Simulation summary

compound	space group	system	functional	remark	result	experiment
CaTlScN2	R3m	-	rev-vdW-DF2	doubtful: it includes the strain energy of another functional's geometry	enthalpy of formation -0.93 eV/atom	-
AlGa₂As₂P	No. 119	neutral Ga vacancy, 30-atom cell	SCAN	doubtful: the moment doesn't fit the electron count, so bands are partly filled on this k-mesh	calculated maximum bandgap in the neighbourhood of the Fermi energy 1.032 eV; calculated highest occupied to lowest unoccupied eigenvalue gap 0.000 eV	-
low cristobalite (SiO₂)	-	(001) surface, 7.0 Å film	DFT-PBE	-	electron affinity χ 4.40 eV	SiO2 (phase not stated): electron affinity = 0.9 eV
B20 NiSi	No. 198	(001) surface, 11.3 Å film	DFT-PBE	-	DOS within ~0.2 eV of EF 0.367 states/eV per atom	-
AgCuAu₂Na₁₂O₈	No. 38	-	DFT-PBE	-	enthalpy of formation -1.08 eV/atom	-
Ni₂BaPAs	No. 107	-	DFT-PBEsol	-	DOS within ~0.2 eV of EF 0.752 states/eV per atom; GH 34.72 GPa; E_Hill 90.77 GPa; single-crystal elastic constant C11 152.4 GPa; single-crystal elastic constant C12 22.32 GPa; single-crystal elastic constant C13 66.33 GPa	-
W₂Se₃Te	No. 156	-	HSEsol	-	calculated maximum bandgap in the neighbourhood of the Fermi energy 1.162 eV; calculated highest occupied to lowest unoccupied eigenvalue gap 1.162 eV	-
Cd₄SSe₃	No. 8	-	HSE06@PBE	-	calculated bandgap energy 1.39 eV	-
CoAg intermetallic	No. 187	(112̄0) surface, 8.0 Å film	DFT-PBE	-	net magnetic moment μ 0.85 μB/atom	-
CdZn₂S₃ (cadmium zinc sulfide)	No. 156	neutral Cd vacancy (site 1 of 2), 36-atom cell	DFT-PBE	doubtful: the moment doesn't fit the electron count, so bands are partly filled on this k-mesh	total magnetization of the cell 0.760 μB; maximum local spin moment 0.084 μB	-
WMoO₄ (tungsten molybdenum oxide)	No. 8	nanosheet, 2 layers	HSEsol	-	calculated minimum direct band gap 2.334 eV	-
Ti2Ni2PtSi	P21/m	-	DFT-PBEsol	doubtful: it includes the strain energy of another functional's geometry	enthalpy of formation -0.69 eV/atom	-
Cd₂SeTe	No. 160	(112̄0) surface, 4.5 Å film	HSE06@PBE	-	ionisation energy 6.01 eV	-
Mo₄S₂Se₅Te	No. 156	N substituting for S (site 1 of 2), 1 in 6	DFT (LDA)	doubtful: it includes the strain energy of another functional's geometry	substitution energy E_sub 1.59 eV	-
ZnTe (zinc telluride)	-	(101̄0)-oriented slab, about 7 Å thick	DFT-PBEsol	-	unit-cell parameter a 4.269 Å; cell parameter along the b axis 7.029 Å; ⟨dNN⟩ 2.560 Å; geometric thickness (center to center of the outermost atoms) 5.460 Å	-
TlGaSe₂ (thallium gallium selenide)	No. 140	(100) surface, 15.6 Å film	DFT-r2SCAN	-	ionisation energy 5.67 eV	-
BaSn₃ intermetallic	No. 194	-	PET-OMAD-S (machine-learned potential)	-	mean atomic volume 30.6 A^3/atom	volume = 30.93 Å³/atom (120 K, diffraction)
Pb₂SeS	No. 123	-	DFT-PBEsol	-	D_calc 8.031 g/cm3; ⟨dNN⟩ 3.006 Å; avg. distance from S to its 6 NNs 3.006 Å; avg. distance from Se to its 6 NNs 3.006 Å	-
Ni₃Al₄ intermetallic	No. 12	-	EAM (force field)	-	minimum optical phonon frequency ω_min at the Γ point (imaginary modes negative) 118.8 cm⁻¹	-
MnCo	Pm-3m	(110) surface, 4.0 Å film	DFT-r2SCAN	doubtful: it includes the strain energy of another functional's geometry	surface formation energy 2.67 J m-2	-
L12 PtNi3	Pm-3m	(111) surface, 4.2 Å film	PET-OMat-S (machine-learned potential)	-	surface formation energy 1.81 J m-2	-
Ni	Fm-3m	(001) surface, 15.8 Å film	DFT-PBEsol	-	net magnetic moment μ 0.65 μB/atom	-
SnGeSi	C2/m	(110) surface, 7.9 Å film, hydrogen-capped	DFT-PBEsol	-	electron affinity χ 3.34 eV	-
NaBiSSe	R3m	(11-20) surface, 6.2 Å film	HSE06@PBE	-	electron affinity χ 3.79 eV	-
InAl₇P₆As₂	No. 5	Ru substituting for Al (site 4 of 4), 1 in 14	B3LYP	doubtful: the step to a band edge, which was taken from another method's bands, may not hold here	calculated maximum bandgap in the neighbourhood of the Fermi energy 0.371 eV; calculated highest occupied to lowest unoccupied eigenvalue gap 0.000 eV	-
BaCaSi₄ (barium calcium silicide)	No. 10	Rb substituting for Ba, 1 in 4	DFT-PBE	-	DOS within ~0.4 eV of EF 0.218 states/eV per atom	-
rhombohedral CrCl₃	-	-	DFT (LDA)	-	maximum local spin moment 3.123 μB	ordered moment = 2.86 μB (single crystal, for Cr, 5.5 K, single-crystal neutron diffraction)
HfTiN₂ (hafnium titanium nitride)	No. 123	O substituting for N (next to 2 Hf and 4 Ti), 1 in 16	DFT-PBE	doubtful: it includes the strain energy of another functional's geometry	substitution energy E_sub -1.63 eV	-
Mo₃TiC₂N₂	No. 164	Se substituting for C, 1 in 8	DFT-r2SCAN	-	DOS within ~0.4 eV of EF 0.343 states/eV per atom	-
MoTaS₃Se	No. 156	-	vdW-DF2	-	DOS within ~0.4 eV of EF 0.361 states/eV per atom	-
PtNi₃Si₈ (platinum nickel silicide)	No. 123	-	DFT-r2SCAN	-	DOS within ~0.4 eV of EF 0.256 states/eV per atom	-
Ni₆PSn₂	No. 189	-	DFT-PBEsol	-	enthalpy of formation -0.35 eV/atom	-